DFT results

According to PET-OMat-S+D3(BJ) (machine-learned potential), HfZr₂S₆ in P3̄m1, #164 (-3% biaxial strain in the (0001) plane) has a volume per atom of 19 Å³ per atom. According to RPBE, VSiC₂ in P3m1, #156 has a N(E) within ~0.4 eV of EF of 0.510 states/eV per atom. According to RPBE, A15 triniobium aluminide in Pm3̄n, #223 (-2% biaxial strain in the (001) plane) has a calculated bandgap of 0.0 eV. When unstrained Nb3Al (Pm-3n) is measured, the band gap is 0 eV (a metal, no gap). According to DFT-PBE, TaAs (tantalum monoarsenide) in F4̄3m, #216 has a N(E) within ~0.2 eV of EF of 1.219 states/eV per atom, a mean carrier speed at the Fermi energy of 2.776 10⁵ m/s and an E − E(I41md) of 1058 meV atom⁻¹.